## HfZrSi2O8 (No. 47)
r2SCAN+rVV10 results
formation enthalpy: -3.03 eV atom⁻¹

## NaTlF4 (No. 166)
PET-MAD-S 1.6 (machine-learned potential) results
formation enthalpy: -2.40 eV atom⁻¹

## In4SnSiO10 (Amm2)
SevenNet-0+D3(BJ) (machine-learned potential) results
formation enthalpy: -1.80 eV atom⁻¹

## SrPt2BiP (No. 107)
DFT-LDA results
remark: doubtful: it includes the strain energy of another functional's geometry
formation enthalpy: -0.61 eV atom⁻¹

## TaNbCN (No. 25)
DFT (PBEsol) results
formation enthalpy: -0.81 eV atom⁻¹

## TiMnN (No. 119)
DFT (PBEsol) results
remark: doubtful: it includes the strain energy of another functional's geometry
formation enthalpy: -0.99 eV atom⁻¹

## MoSeTe (No. 187)
DFT-LDA results
remark: doubtful: it includes the strain energy of another functional's geometry
formation enthalpy: -0.43 eV atom⁻¹

## Ru3NiSi8 (No. 47)
MACE-MPA-0 (machine-learned potential) results
remark: doubtful: it relaxed to a cell whose proportions differ from the given one's by over 8%
formation enthalpy: -0.36 eV atom⁻¹

## Er9V4B (No. 63)
DFT (PBE) results
formation enthalpy: 0.15 eV atom⁻¹

## BaSrPdO3 (No. 44)
DFT (PBEsol) results
formation enthalpy: -2.09 eV atom⁻¹

## Pt6FeNi7 (No. 123)
DFT (PBE) results
formation enthalpy: -0.04 eV atom⁻¹

## TaW3Se8 (Pmm2)
DFT-LDA results
remark: doubtful: it includes the strain energy of another functional's geometry
formation enthalpy: -0.66 eV atom⁻¹

## Sc2GaAl (No. 65)
DFT (PBE) results
formation enthalpy: -0.51 eV atom⁻¹

## KAsGeO (No. 160)
r2SCAN meta-GGA results
formation enthalpy: -0.46 eV atom⁻¹

## SrPbH4 (No. 129)
PBEsol+D3(BJ) results
remark: doubtful: it includes the strain energy of another functional's geometry
formation enthalpy: -0.18 eV atom⁻¹

## AuBiS2 (P3m1)
DFT-LDA results
remark: doubtful: it includes the strain energy of another functional's geometry
formation enthalpy: -0.02 eV atom⁻¹

## SnSi3 (No. 160)
DFT (PBEsol) results
formation enthalpy: 0.13 eV atom⁻¹

## Sr2ZrSnO6 (No. 225)
r2SCAN meta-GGA results
formation enthalpy: -3.06 eV atom⁻¹

## Au3Cu3Sn5In (No. 156)
MACE-MPA-0 (machine-learned potential) results
formation enthalpy: -0.10 eV atom⁻¹

## W2S3Se (No. 187), P-6m2 order with 15% unlike pairs
rev-vdW-DF2 results
formation enthalpy: -0.87 eV atom⁻¹

## TaNbMo2P4 (Pmm2)
PET-OMat-S (machine-learned potential) results
formation enthalpy: -0.79 eV atom⁻¹

## strontium disilicide (No. 166)
MACE-MPA-0 (machine-learned potential) results
formation enthalpy: -0.35 eV atom⁻¹
measured: SrSi2 (I41/amd): formation enthalpy = -0.4177 eV/atom (298 K, Knudsen effusion mass spectrometry and weight loss)

## Ta2WC3 (No. 139)
PET-OMat-S (machine-learned potential) results
formation enthalpy: -0.33 eV atom⁻¹

## MnMg2S3 (No. 119)
DFT (PBEsol) results
formation enthalpy: -1.12 eV atom⁻¹